First-principles data

* Al<sub>2</sub>SnO(BO<sub>3</sub>)<sub>2</sub> (space group R-3): r²SCAN+rVV10 cell volume per atom 14 Å³/atom
* BaTlH (space group Cmcm): r²SCAN cell volume per atom 28 Å³/atom
* Li4Se (space group I41/amd): r²SCAN cell volume per atom 21 Å³/atom
* NaCaGdF6 (space group P3): r²SCAN cell volume per atom 12 Å³/atom
* leiteite zinc metaarsenite: r²SCAN cell volume per atom 15 Å³/atom; vs expt.: volume 14.33 Å³/atom (diffraction)
* NbNaTe₂ (space group R3m): r²SCAN cell volume per atom 25 Å³/atom
* caesium sulfide (space group P6<sub>3</sub>/mmc): r²SCAN+rVV10 cell volume per atom 37 Å³/atom; vs expt.: Cs2S (Pnma): volume 39.93 Å³/atom (diffraction)
* RbInO2 (space group I-42d): r²SCAN cell volume per atom 19 Å³/atom
* TlGa(BO<sub>3</sub>)<sub>2</sub> (space group R-3): r²SCAN cell volume per atom 10 Å³/atom
* LiSbS<sub>2</sub> (space group I4<sub>1</sub>/amd): PBEsol cell volume per atom 20 Å³/atom
* lithium orthothiophosphate (space group Cm): r²SCAN cell volume per atom 20 Å³/atom
* NaLi2FeF6 (space group R3): r²SCAN+U cell volume per atom 11 Å³/atom
* calcium iodide (space group C2/m): r²SCAN+rVV10 cell volume per atom 41 Å³/atom
* Zn(NH<sub>3</sub>)I (space group C2/m): HSE06+D3 cell volume per atom 18 Å³/atom
* LuBi<sub>2</sub>O<sub>4</sub>I (space group P4/mmm): r²SCAN+rVV10 cell volume per atom 18 Å³/atom; vs expt.: volume 17.89 Å³/atom (diffraction)
* Tl4GeO4 (space group I41/a): r²SCAN cell volume per atom 23 Å³/atom
* IrSbAs (space group P2<sub>1</sub>/c): r²SCAN cell volume per atom 20 Å³/atom
* BiIBrCl (space group Pnma): r²SCAN+D3 cell volume per atom 37 Å³/atom
* RbKGe<sub>2</sub>Cl<sub>6</sub> (space group P2<sub>1</sub>/m): r²SCAN+rVV10 cell volume per atom 29 Å³/atom
* SICl2 (space group C2/m): r²SCAN+rVV10 cell volume per atom 33 Å³/atom
* Bi<sub>2</sub>Sb<sub>2</sub>Te<sub>2</sub>S (space group R-3m): rev-vdW-DF2 cell volume per atom 32 Å³/atom
* antiperovskite Ca<sub>3</sub>SnO (space group Pm-3m): r²SCAN cell volume per atom 22 Å³/atom; vs expt.: volume 22.59 Å³/atom (diffraction)
* CaMoB<sub>4</sub> (space group P6/mmm): PBEsol cell volume per atom 10 Å³/atom
* AgOsO<sub>3</sub> (space group Fd-3m): PBEsol cell volume per atom 13 Å³/atom